## Zn$_{4}$Ir$_{2}$Ca (space group I4/mmm)
PET-OMAD-S (machine-learned potential) results
cell volume per atom: 15.4 Å³ per atom

## Al$_{3}$PAs$_{2}$ (space group C2)
DFT-PBEsol results
cell volume per atom: 22.0 Å³ per atom

## In$_{2}$Pt$_{3}$Sb (space group Cmcm)
PET-MAD-S 1.6 (machine-learned potential) results
cell volume per atom: 20.4 Å³ per atom

## La2MnRh4B4 (space group C2/m)
DFT-PBEsol results
cell volume per atom: 13.7 Å³ per atom

## BaLaAu4 (space group P6/mmm)
DFT (r2SCAN) results
cell volume per atom: 26.5 Å³ per atom

## Ac$_{2}$SrS$_{2}$H$_{4}$ (space group I4/mmm)
r2SCAN+SOC results
cell volume per atom: 19.1 Å³ per atom

## Sn3SiGe2N8 (space group Cm)
hybrid DFT (HSE06) results
cell volume per atom: 11.1 Å³ per atom

## Hg$_{4}$Zn$_{3}$STe$_{6}$ (space group Cm)
Stillinger-Weber (force field) results
cell volume per atom: 29.9 Å³ per atom

## Zn$_{2}$IrCa (space group Cmcm)
HSEsol+SOC results
cell volume per atom: 19.0 Å³ per atom

## Pd$_{7}$V$_{5}$ (space group C2/m)
MEAM (force field) results
cell volume per atom: 14.4 Å³ per atom

## Sr$_{4}$Se$_{3}$ (space group C2/m)
PET-OMAD-S (machine-learned potential) results
cell volume per atom: 33.5 Å³ per atom

## CuNb$_{2}$CS$_{2}$ (space group P3m1)
SevenNet-0 (machine-learned potential) results
cell volume per atom: 14.9 Å³ per atom

## BaIn₆AlGa (space group P4mm, tetragonal)
MACE-MPA-0 (machine-learned potential) results
remark: doubtful: it relaxed to a cell whose proportions differ from the given one's by over 8%
cell volume per atom: 27.3 Å³ per atom

## La$_{2}$Ba$_{2}$SbAs (space group Cmcm)
WC results
cell volume per atom: 34.9 Å³ per atom

## RhCaP (space group P2$_{1}$3)
DFT-PBEsol results
cell volume per atom: 19.2 Å³ per atom

## SnPd$_{2}$BaSb (space group P2$_{1}$/m)
PET-OMat-S (machine-learned potential) results
cell volume per atom: 25.0 Å³ per atom

## La$_{3}$Cs$_{3}$Te$_{5}$S (space group Cm)
DFT (r2SCAN) results
cell volume per atom: 42.1 Å³ per atom

## In2Si2O7 (space group Fd-3m)
DFT (r2SCAN) results
cell volume per atom: 9.6 Å³ per atom
measured: In2Si2O7 (C2/m): volume 11.89 Å³/atom (300 K, diffraction)

## ZnCu$_{2}$SiO$_{4}$ (space group C2/m)
hybrid DFT (HSE06) results
cell volume per atom: 10.4 Å³ per atom

## ordered HfTe$_{1.5}$Se$_{1.5}$ (space group Pm)
rVV10 results
cell volume per atom: 27.3 Å³ per atom

## ordered InP$_{0.6}$Sb$_{0.4}$ (space group Imm2)
DFT (r2SCAN) results
cell volume per atom: 29.2 Å³ per atom

## NbLaO$_{4}$ (space group Cmc2$_{1}$)
DFT (r2SCAN) results
cell volume per atom: 13.7 Å³ per atom
measured: NbLaO4 (C2/c): volume 13.85 Å³/atom (diffraction)

## InSbTe$_{3}$ (space group P2/m)
DFT (LDA) results
cell volume per atom: 30.5 Å³ per atom

## ScYTe$_{3}$ (space group P2$_{1}$/m)
DFT-PBEsol results
cell volume per atom: 31.4 Å³ per atom

## Pb$_{2}$O$_{3}$ (space group R$\bar{3}$)
DFT (r2SCAN) results
remark: doubtful: it relaxed to a cell whose proportions differ from the given one's by over 8%
cell volume per atom: 17.8 Å³ per atom
measured: Pb2O3 (P21/c): volume 15.28 Å³/atom (diffraction)

## beta-MoZnO$_{4}$
hybrid DFT (HSE06) results
cell volume per atom: 11.0 Å³ per atom
measured: MoZnO4 (P-1): volume 14.27 Å³/atom (diffraction)

## TcHgF$_{6}$ (space group C2/m)
rev-vdW-DF2 results
cell volume per atom: 15.5 Å³ per atom

## Ni$_{2}$CoFe (space group P$\bar{3}$m1)
PET-OMat-S (machine-learned potential) results
cell volume per atom: 11.0 Å³ per atom

## Sn$_{4}$S$_{7}$O (space group R3)
DFT-PBEsol results
cell volume per atom: 19.5 Å³ per atom

## AgNaTe$_{2}$O$_{7}$ (space group Imma)
SevenNet-0 (machine-learned potential) results
cell volume per atom: 13.2 Å³ per atom

## Zr$_{2}$O (space group P$\bar{3}$m1)
DFT-PBEsol results
cell volume per atom: 15.7 Å³ per atom

## Pt$_{3}$Cr (space group P6$_{3}$/mmc)
MACE-MPA-0 (machine-learned potential) results
cell volume per atom: 14.9 Å³ per atom
measured: Pt3Cr (Pm-3m): volume 14.52 Å³/atom (diffraction)